Calculated properties

DFT-PBE predicts that Ir2Co3Ni [C2/m, no. 12] (under uniaxial strain of +2.4% in the [001] direction) has a net spin moment of 0.96 Bohr magnetons per atom.
DFT-r2SCAN predicts that a two-dimensional crystal of WSeTe (remark: doubtful) has a VBM depth below vacuum of 5.50 eV.
SevenNet-0 (machine-learned potential) predicts that Nb2CN [R-3m, no. 166] (+1% biaxial strain parallel to (10-10), zero out-of-plane strain) has an E_strain of 4.239 meV atom⁻¹ and a ⟨σ∥⟩ (tension positive) of 5.875 GPa.
HSE06@PBE predicts that Ga2AlPAs2 [I-4m2, no. 119] (-3.6% biaxial strain parallel to (100), zero out-of-plane strain) has a calculated energy gap of 1.57 eV.
DFT-PBEsol predicts that Mn3FePd3Ni [Imm2, no. 44] (under uniaxial strain of +1.5% in the [100] direction) (remark: not the ground state) has a D(E) averaged from about 0.2 eV below to about 0.2 eV above EF of 0.826 states/eV per atom, a spin polarisation near the Fermi level of -62.19 %, a largest local magnetic moment (spin contribution) of 3.671 μ_B, an E_strain of 0.750 meV atom⁻¹ and a σ (uniaxial, tension positive) of 1.419 GPa.
DFT-HSE06 gives SnPb3SSe2Te [Fmmm, no. 69] (remark: doubtful: it includes the strain energy of another functional's geometry) an E − E(Pmmm ordering) of 9.797 meV atom⁻¹.
PBE+D3 predicts that Al4Sb3As [Amm2] (-0.8% biaxial strain in the (001) plane) has a mean atomic volume of 27.8 Å3/atom.
DFT-PBE gives MgZnSe2 [Cmmm, no. 65] a conduction-band effective mass of 0.16 mₑ.
DFT-PBE predicts that TaWC [P3m1, no. 156] has a mean atomic volume of 13.3 Å3/atom.
HSE06@PBE predicts that wurtzite-derived MgGeN2 (under uniaxial strain of -0.75% in the [001] direction) has a calculated Eg^dir of 4.080 eV. Experiment gives MgGeN2 (Pna21) a band gap of 4.28 eV (film, optical transmittance).
DFT-PBEsol gives AuAlBr4 [Cmmm, no. 65] (remark: doubtful: the gap is so narrow that the bands may be crossed or inverted) a calculated energy gap of 0.08 eV.
SevenNet-l3i5 (machine-learned potential) gives L12 MnPt3 [Pm-3m] (at 1.5 GPa) (remark: without LO-TO splitting) a top zone-centre optical mode of 200 cm^-1.
PBE+U gives SrCrI6O18 [R3] a ΔEf of -1.16 eV per atom.
DFT (LDA) gives Ge2Si [Pmn21] (-1.5% uniaxial strain along [001]) a σ (uniaxial, tension positive) of -1.573 GPa.
GFN1-xTB (tight binding) predicts that 2H-WSe2 has a c33 of 77.24 GPa, a c44 of 17.51 GPa and an isotropic Poisson ratio (VRH) of 0.207. When WSe2 (2H, P63/mmc) is measured, the C33 is 52.1 GPa (few layers, 300 K, Raman spectroscopy with linear chain analysis) and the C44 is 18.6 GPa (few layers, 300 K, Raman spectroscopy with linear chain analysis).
DFT-r2SCAN gives TiW [Cmmm, no. 65] (under uniaxial strain of +3% in the [010] direction) a D(E) averaged from about 0.2 eV below to about 0.2 eV above EF of 1.286 states/eV per atom, a mean carrier speed at the Fermi energy of 4.138 10⁵ m/s and a σ (uniaxial, tension positive) of 5.873 GPa.